elpasolite-type K2NaGaF6 [Fm-3m]
functional: r2SCAN
shear modulus G: 31.1 GPa
modulus of elasticity in tension: 78.0 GPa
Poisson ratio (ν): 0.25
mass per unit volume: 3.42 g/cm³
K: 52.7 GPa
universal elastic anisotropy (AU): 0.21
experimental value: bulk modulus = 51.3 GPa

PdNiV [C2/m]
functional: r2SCAN
shear modulus G: 69.9 GPa
modulus of elasticity in tension: 188 GPa
Poisson ratio (ν): 0.34
mass per unit volume: 9.37 g/cm³
K: 192 GPa
universal elastic anisotropy (AU): 2.8

Mo3PtCuN [P213]
functional: r2SCAN
shear modulus G: 138 GPa
modulus of elasticity in tension: 358 GPa
Poisson ratio (ν): 0.30
mass per unit volume: 12.1 g/cm³
K: 293 GPa
universal elastic anisotropy (AU): 0.01

rhombohedral Cr2Se3 [R-3]
functional: r2SCAN
shear modulus G: 42.6 GPa
modulus of elasticity in tension: 104 GPa
Poisson ratio (ν): 0.22
mass per unit volume: 5.53 g/cm³
K: 61.9 GPa
universal elastic anisotropy (AU): 0.11
experimental value: Cr2Se3 (M (monoclinic, I2/m), C2/m): density = 5.8 g/cm³

W2BaO6 [C2/m]
functional: r²SCAN+U
shear modulus G: 32.3 GPa
modulus of elasticity in tension: 86.6 GPa
Poisson ratio (ν): 0.34
mass per unit volume: 7.08 g/cm³
K: 82.7 GPa
universal elastic anisotropy (AU): 1.9

Ca4As2N [I4/mmm]
functional: r2SCAN
shear modulus G: 35.9 GPa
modulus of elasticity in tension: 89.2 GPa
Poisson ratio (ν): 0.24
mass per unit volume: 3.30 g/cm³
K: 58.1 GPa
universal elastic anisotropy (AU): 0.19

SrAlSnH [P3m1]
functional: r2SCAN
shear modulus G: 34.2 GPa
modulus of elasticity in tension: 81.8 GPa
Poisson ratio (ν): 0.19
mass per unit volume: 4.34 g/cm³
K: 41.7 GPa
universal elastic anisotropy (AU): 0.83

SnAg2Te3 [Cmc21]
functional: r²SCAN+rVV10
shear modulus G: 12.0 GPa
modulus of elasticity in tension: 33.0 GPa
Poisson ratio (ν): 0.37
mass per unit volume: 6.02 g/cm³
K: 43.0 GPa
universal elastic anisotropy (AU): 0.35

La3BiO4Br4 [Pmm2]
functional: r²SCAN+rVV10
shear modulus G: 32.0 GPa
modulus of elasticity in tension: 79.7 GPa
Poisson ratio (ν): 0.24
mass per unit volume: 6.60 g/cm³
K: 40.6 GPa
universal elastic anisotropy (AU): 2.3

CaMg2BiN [P4/mmm]
functional: r2SCAN
shear modulus G: 57.4 GPa
modulus of elasticity in tension: 136 GPa
Poisson ratio (ν): 0.18
mass per unit volume: 5.41 g/cm³
K: 71.4 GPa
universal elastic anisotropy (AU): 0.49

Rh5Fe4Mg [P4/mmm]
functional: r2SCAN
shear modulus G: 96.5 GPa
modulus of elasticity in tension: 247 GPa
Poisson ratio (ν): 0.28
mass per unit volume: 9.24 g/cm³
K: 187 GPa
universal elastic anisotropy (AU): 0.21

AgLa3SiTe7 [P63]
functional: r²SCAN+rVV10
shear modulus G: 24.4 GPa
modulus of elasticity in tension: 62.4 GPa
Poisson ratio (ν): 0.28
mass per unit volume: 6.34 g/cm³
K: 46.6 GPa
universal elastic anisotropy (AU): 0.01

CuAuSe2S2 [P21/m]
functional: r2SCAN
shear modulus G: 25.6 GPa
modulus of elasticity in tension: 64.2 GPa
Poisson ratio (ν): 0.25
mass per unit volume: 6.37 g/cm³
K: 35.1 GPa
universal elastic anisotropy (AU): 2.3

Ga5Ba6O [R-3c]
functional: r2SCAN
shear modulus G: 18.5 GPa
modulus of elasticity in tension: 46.5 GPa
Poisson ratio (ν): 0.26
mass per unit volume: 5.29 g/cm³
K: 32.4 GPa
universal elastic anisotropy (AU): 0.12

gamma-GaSe [R3m]
functional: r²SCAN+rVV10
shear modulus G: 20.3 GPa
modulus of elasticity in tension: 50.3 GPa
Poisson ratio (ν): 0.24
mass per unit volume: 5.03 g/cm³
K: 26.3 GPa
universal elastic anisotropy (AU): 3.2
experimental value: GaSe (P-6m2): bulk modulus = 35.5 GPa (synchrotron X-ray diffraction in a diamond anvil cell); GaSe (phase not stated): density = 5.03 g/cm³ (298 K)

AgY4Te3 [Cmmm]
functional: r²SCAN+rVV10
shear modulus G: 26.8 GPa
modulus of elasticity in tension: 70.5 GPa
Poisson ratio (ν): 0.31
mass per unit volume: 6.19 g/cm³
K: 63.4 GPa
universal elastic anisotropy (AU): 3.2

BaPdPt2Si2 [P-3m1]
functional: r2SCAN
shear modulus G: 39.3 GPa
modulus of elasticity in tension: 105 GPa
Poisson ratio (ν): 0.34
mass per unit volume: 9.70 g/cm³
K: 106 GPa
universal elastic anisotropy (AU): 0.79

Zn4AgSc [P6/mmm]
functional: r2SCAN
shear modulus G: 42.3 GPa
modulus of elasticity in tension: 110 GPa
Poisson ratio (ν): 0.30
mass per unit volume: 7.15 g/cm³
K: 90.1 GPa
universal elastic anisotropy (AU): 0.43

SnRh2 [Pnma]
functional: r2SCAN
shear modulus G: 67.3 GPa
modulus of elasticity in tension: 181 GPa
Poisson ratio (ν): 0.35
mass per unit volume: 11.4 g/cm³
K: 197 GPa
universal elastic anisotropy (AU): 0.23

AgAlGeSe4 [I-4]
functional: r²SCAN+rVV10
shear modulus G: 19.1 GPa
modulus of elasticity in tension: 49.3 GPa
Poisson ratio (ν): 0.29
mass per unit volume: 5.00 g/cm³
K: 39.4 GPa
universal elastic anisotropy (AU): 1.2

Ag5La6 [Immm]
functional: r2SCAN
shear modulus G: 11.1 GPa
modulus of elasticity in tension: 30.3 GPa
Poisson ratio (ν): 0.37
mass per unit volume: 7.05 g/cm³
K: 36.6 GPa
universal elastic anisotropy (AU): 0.45

KV3O12Se2 [P63]
functional: r2SCAN
shear modulus G: 20.2 GPa
modulus of elasticity in tension: 50.0 GPa
Poisson ratio (ν): 0.24
mass per unit volume: 3.57 g/cm³
K: 25.8 GPa
universal elastic anisotropy (AU): 1.2

Al2NiCa [Cmcm]
functional: r2SCAN
shear modulus G: 46.7 GPa
modulus of elasticity in tension: 113 GPa
Poisson ratio (ν): 0.21
mass per unit volume: 3.40 g/cm³
K: 60.1 GPa
universal elastic anisotropy (AU): 0.64

InAg2Er [Fm-3m]
functional: r2SCAN
shear modulus G: 28.0 GPa
modulus of elasticity in tension: 76.2 GPa
Poisson ratio (ν): 0.36
mass per unit volume: 10.1 g/cm³
K: 89.7 GPa
universal elastic anisotropy (AU): 3.2